Simulation summary

Experiment gives Ba2MnS3 (Pnma) an ordered moment of 3.38 μB (orthorhombic Pnma, single crystal, for Mn, 4 K, single-crystal neutron diffraction). At the PBEsol level, orthorhombic Ba₂MnS₃ (Pnma) (remark: not the ground state) shows a hole mass (harmonic mean over directions) of 0.734 m_e and a largest spin moment on one atom of 3.802 μB.